DFT-PBEsol run on tetragonal Y₄TaN₅ (space group No. 79), (110)-oriented surface, thickness t = 10.5 Å finished: DOS near EF (about ±0.2 eV) = 0.360 states/eV per atom
DFT (r2SCAN) run on rhombohedral CoAuSn₄ (space group No. 166) finished: DOS near EF (about ±0.2 eV) = 0.397 states/eV per atom
hybrid DFT (HSE06) run on tetragonal BaPtGa (space group No. 129) finished: DOS near EF (about ±0.2 eV) = 0.446 states/eV per atom
SCAN run on TiNbWN3 (space group P3m1), neutral N vacancy (next to 3 Nb and 3 Ti), 24-atom cell finished: DOS near EF (about ±0.4 eV) = 0.366 states/eV per atom
DFT-PBEsol run on rhombohedral BaNi₂P₂O₈ (space group No. 148) finished: cell volume per atom = 11.8 Å^3/atom [lab value: volume = 11.91 Å³/atom (diffraction)]
DFT (r2SCAN) run on VHf4TaC6 (space group P1), neutral Hf vacancy (site 4 of 4), 36-atom cell finished: mean outward relaxation of the nearest neighbours around the defect = 0.055 Å, largest host-atom relaxation distance = 0.172 Å
MACE-MPA-0 (machine-learned potential) run on tetragonal Mo₂WAl (space group No. 123) finished: C44 = 74.73 GPa, νH = 0.345, longitudinal sound velocity vl (polycrystalline) = 5.403 km/s, transverse sound velocity vt of the polycrystalline aggregate = 2.629 km/s, elastic Debye temperature θD = 353.4 K
r2SCAN+D3(BJ)-ATM run on RbScS2 (space group R-3m), (11-20) surface, 9.5 Å film finished: E_vac − E_CBM = 2.43 eV
SevenNet-l3i5+D3(BJ) (machine-learned potential) run on trigonal SnP₂O₆F₂ (space group No. 147), freestanding sheet, 1L finished: cleavage energy = 0.23 J/m^2
hybrid DFT (HSE06) run on monoclinic Al₂Ge₂O₇ (space group No. 14), (010)-oriented surface, thickness t = 14.4 Å finished: theoretical band gap = 4.98 eV
DFT (LDA) run on half-Heusler VRuSb (remark: doubtful: the gap is so narrow that the bands may be crossed or inverted) finished: theoretical band gap = 0.13 eV
r2SCAN+D3(BJ)-ATM run on rhombohedral BaZnAl₂ (space group No. 166), (112̄0)-oriented surface, thickness t = 8.6 Å finished: vacuum work function = 3.34 eV